DFT results

As measured, NdVO3 (Pm-3m) at ambient pressure has a volume of 11.77 Å³/atom (diffraction). When NdVO3 [No. 221] (pressurized to 1.5 GPa) is calculated with MACE-MPA-0 (machine-learned potential), the atomic volume is 12.1 Å³ per atom.
We ran PBEsol on HfPN3 [Amm2] (remark: without LO-TO splitting) and found that its maximum zone-center phonon frequency (no LO-TO splitting) is 1101 cm-1.
As measured, InAs (F-43m) has a volume of 27.79 Å³/atom (diffraction). When wurtzite InAs [P63mc] is calculated with optB88-vdW, the atomic volume is 30.0 Å³ per atom.
When Ge2SiN4 [No. 11] ((001) biaxial strain, ε = +1.5%) is calculated with PBE, the atomic volume is 12.2 Å³ per atom.
We ran PBEsol on Mn2Fe5Ni [No. 38] and found that its a is 3.907 Å, its unit-cell parameter b is 5.626 Å, its unit-cell edge length c is 7.824 Å, its ρ is 8.648 g cm⁻³ and its mean nearest-neighbor separation is 2.398 Å.
When AuBO2 [No. 166] is calculated with PBE, the ΔE_f is -0.48 eV per atom.
When Ge2ZrNbO6 [No. 123] is calculated with PBE, the ΔE_f is -1.91 eV per atom.
We ran PBEsol on TiN [Fm-3m] (on the lattice of InN) and found that its density of states within about 0.2 eV of the Fermi energy is 0.635 states/eV per atom, its Fermi velocity averaged over the Fermi surface is 5.151 10⁵ m/s, its C12 is 43.06 GPa and its C44 is 116.5 GPa.
We ran PBE on NiAs-type chromium antimonide [No. 194] (pressurized to 10 GPa) (remark: doubtful) and found that its Fermi velocity averaged over the Fermi surface is 4.059 10⁵ m/s.
When Ta6PtPd [No. 123] is calculated with PET-OMat-S (machine-learned potential) (remark: without LO-TO splitting), the maximum zone-center phonon frequency (no LO-TO splitting) is 178 cm-1.
As measured, NbN (P63/mmc) has a volume of 10.55 Å³/atom (diffraction). When delta′-NbN [P63/mmc] (started as NiAs type) is calculated with PET-OMat-S (machine-learned potential), the atomic volume is 11.1 Å³ per atom.
We ran PBEsol on CdAl2Se2Te2 [C2] and found that its a is 8.303 Å, its unit-cell parameter b is 11.15 Å, its unit-cell edge length c is 5.935 Å, its ρ is 4.814 g cm⁻³, its mean nearest-neighbor separation is 2.513 Å and its angle between the a and c axes of the conventional cell is 133.3 °.
We ran SCAN on a sheet of Sb2Se2Te (remark: doubtful) and found that its ionisation energy is 5.19 eV.
We ran PBE on K2Mn2PAs [No. 99] and found that its atomic volume is 28.9 Å³ per atom.
We ran r2SCAN on a sheet of SnSeTe and found that its E_vac − E_F is 5.34 eV.
When unstrained TiO2 (anatase, I41/amd) is measured, the band gap is 3.2 eV. We ran B3LYP on TiO2 [P6222] (+2% biaxial strain in the (10-10) plane, other dimensions held) and found that its theoretical VBM–CBM gap is 4.93 eV.
We ran PBE on Nb2TiVO8 [No. 12] (strained +1.5% in shear between [010] and [001]) and found that its density of states within about 0.4 eV of the Fermi energy is 0.478 states/eV per atom, its DOS spin polarization near E_F is 56.73 %, its maximum spin magnetic moment on a single atom is 1.793 μB, its strain energy is 0.750 meV/atom and its shear stress τ is 1.422 GPa.
When RbAu5 [No. 191] is calculated with PET-OMat-S (machine-learned potential), the ΔE_f is -0.21 eV per atom.
We ran PBE on CoCu [No. 187] and found that its atomic volume is 11.5 Å³ per atom.
We ran PET-OMAD-S (machine-learned potential) on Ruddlesden-Popper Sr3Mo2O7 [I4/mmm] (-2% biaxial strain in the (001) plane) and found that its atomic volume is 12.9 Å³ per atom.
When ordered ZnS0.5Se0.5 [No. 156] is calculated with r2SCAN (remark: doubtful: it includes the strain energy of another functional's geometry), the ΔE_f is -0.90 eV per atom.
When HfNb2CN2 [No. 156] is calculated with r2SCAN+rVV10 (remark: doubtful: it includes the strain energy of another functional's geometry), the ΔE_f is -1.31 eV per atom.
When CoPt (tetragonal, P4/mmm) at ambient pressure is measured, the saturation moment per atom is 1.18 μB. We ran PBEsol on CoPt [Pm-3m] (at 6 GPa) and found that its net magnetic moment μ is 1.14 μ_B/atom.
In experiments on unstrained Fe0.5Ni0.5 (alloy, Fm-3m), the saturation moment per atom is 1.56 μB (single crystal, 300 K, disordered, volume magnetization). We ran PBE on tetrataenite (NiFe) (uniaxially strained by -0.5% along [100]) and found that its net magnetic moment μ is 1.63 μ_B/atom.